Computed values

orthorhombic NiYC2 (Amm2) by DFT (r2SCAN) -> K0 166 GPa
pseudowollastonite-type SrGeO3 (C2/c), gap: G0W0, wavelength: 193, period: 100, width: 30, height: 150 by Meep, on r2SCAN with the gap of G₀W₀@r2SCAN -> WGP extinction ratio at 193 nm 0.0 dB, transmission of the wire grid at 193 nm 96 %
rhombohedral MgZrB2O6 (R-3) by hybrid DFT (HSE06) -> theoretical E_gap 6.13 eV
cubic CuNH3Cl (I213) by r2SCAN+rVV10 -> mean atomic volume 11.7 Å^3/atom; vs experimental value: volume = 12.41 Å³/atom (146 K, diffraction)
tetragonal InZnAgTe3 (I-42d), carriers: electrons by HSE06 with spin-orbit coupling where it matters, over all directions -> effective mass of electrons 0.10 m_0
hexagonal AlMn6LuGe5 (P6mm) by DFT (r2SCAN) -> mean atomic volume 14.5 Å^3/atom
monoclinic Sc3Te2Se2 (C2/m) by DFT (r2SCAN) -> mean atomic volume 25.5 Å^3/atom
monoclinic Sn2OF5 (C2/m) by BSE on r2SCAN -> linear dichroism at the O 1s absorption edge 4.69 Mb, BSE core-exciton binding energy of the first O K-edge peak 0.6 eV